Simulation summary

VAg2 (No. 191)
functional: MS2
remark: not the ground state; doubtful
density of states within about 0.2 eV of the Fermi level: 0.598 states/eV per atom
mean Fermi velocity: 2.940 10⁵ m/s

SnGeO4 (No. 119), +1% biaxial strain in the (001) plane
functional: DFT (PBEsol)
lowest optical phonon at the zone centre (negative if imaginary): 127.6 cm⁻¹
mean lattice thermal conductivity at 300 K: 9.323 W/(m K)
lattice thermal conductivity across the c axis at 300 K: 9.724 W/(m K)
lattice thermal conductivity along the c axis at 300 K: 8.519 W/(m K)
mean lattice thermal conductivity at 300 K with a single isotope of each element: 9.422 W/(m K)

tricopper silicide (No. 25)
functional: hybrid DFT (HSE06)
formation energy: 0.00 eV/atom
experiment: Cu3Si (phase not stated): formation enthalpy -13.6 kJ/mol

tellurium disulfide (No. 92)
functional: DFT (r2SCAN)
lowest optical phonon at the zone centre (negative if imaginary): 28.64 cm⁻¹
mean electronic relative permittivity: 11.60
long-wavelength refractive index (mean over directions): 3.405

BiN2F5 (No. 71), on the lattice of SbN2F5
functional: TASK
theoretical band gap: 3.51 eV

Nb2Si (P63/mmc)
functional: PET-OMat-S (machine-learned potential)
formation energy: -0.31 eV/atom

AlGaCO (No. 25)
functional: hybrid DFT (HSE06)
density: 4.457 g/cm³
mean distance to the nearest neighbour: 1.917 Å
mean distance from Al to its 4 nearest neighbours: 1.933 Å
mean distance from Ga to its 4 nearest neighbours: 2.003 Å

CuSnBi (No. 216)
functional: DFT (PBEsol)
elastic constant C11: 109.4 GPa
elastic constant C12: 51.60 GPa
elastic constant C44: -1.33 GPa

Cu2TlAlSeS3 (P1)
functional: r2SCAN+SOC
theoretical band gap: 0.31 eV

TeSeO6 (No. 148), +1.2% uniaxial strain along [0001]
functional: PET-OMAD-S+D3(BJ) (machine-learned potential)
energy relative to the unstrained cell: 0.895 meV/atom
uniaxial stress, positive in tension: 2.230 GPa

SrCd3S4 (P4/mmm)
functional: PET-OMAD-S (machine-learned potential)
bulk modulus: 64 GPa

Mg2YAu2 (No. 139)
functional: MS0
density of states within about 0.2 eV of the Fermi level: 0.494 states/eV per atom

Al3P2As (No. 186), on the lattice of Ga3P2As
functional: DFT (LDA)
theoretical band gap: 1.49 eV

MgAgAs-type LuNiSb, at 8 GPa
functional: hybrid DFT (HSE06)
theoretical band gap: 0.39 eV

Hf3STe5 (No. 156)
functional: vdW-DF
density of states within about 0.2 eV of the Fermi level: 0.189 states/eV per atom

monoclinic indium tantalate
functional: GW (G0W0@r2SCAN)
theoretical band gap: 5.43 eV

3R-WS2 (R3m), +6.75% shear strain between [11-20] and [0001]
functional: vdW-DF-cx
energy relative to the unstrained cell: 5.322 meV/atom
shear stress: 1.381 GPa

ZrTaAlC (No. 164)
functional: hybrid DFT (HSE06)
theoretical band gap: 0.00 eV

Pt4Al3GaGe4 (No. 215)
functional: PET-MAD-S 1.6 (machine-learned potential)
volume: 17.4 Å³/atom

Ag2H6As2IBr (No. 6)
functional: DFT (r2SCAN)
formation energy: -0.13 eV/atom

Ga3AsSb2 (No. 156), at 6 GPa
functional: DFT (PBEsol)
volume: 24.4 Å³/atom

BaSrLa4Zn2O10 (I422)
functional: DFT (PBEsol)
bulk modulus: 115 GPa

Au (Fm-3m), -1.5% biaxial strain in the (111) plane
functional: SevenNet-0 (machine-learned potential)
energy relative to the unstrained cell: 1.294 meV/atom
mean in-plane stress, positive in tension: -0.814 GPa

SrAl2P2 (No. 194)
functional: PET-OMAD-S (machine-learned potential)
volume: 22.3 Å³/atom

LuCu2O4 (No. 88)
functional: hybrid DFT (HSE06)
net magnetic moment: 0.14 μB/atom

Lu3MoO6 (No. 148)
functional: DFT (PBEsol)
remark: doubtful
formation energy: -3.04 eV/atom

Sr2CaO3 (P-3m1)
functional: DFT (LDA)
bulk modulus: 110 GPa

rhombohedral bismuth ferrite (No. 161), -1% uniaxial strain along [0001]
functional: DFT (PBEsol)
volume: 12.0 Å³/atom
experiment: unstrained BiFeO3 (R3c): volume 12.36 Å³/atom (296 K, diffraction)

HP-clinoenstatite magnesium metasilicate
functional: hybrid DFT (HSE06)
lowest optical phonon at the zone centre (negative if imaginary): 158.1 cm⁻¹

TaV2MoO6 (No. 146), at 7.5 GPa
functional: optB88-vdW+U
remark: doubtful
largest spin moment on one atom: 2.507 μB

TiRhAs (No. 216)
functional: SCAN
mean electron effective mass: 0.61 m_e

Rb2CdF2Cl2 (No. 139), at 4.5 GPa
functional: DFT (LDA)
theoretical smallest direct gap: 3.925 eV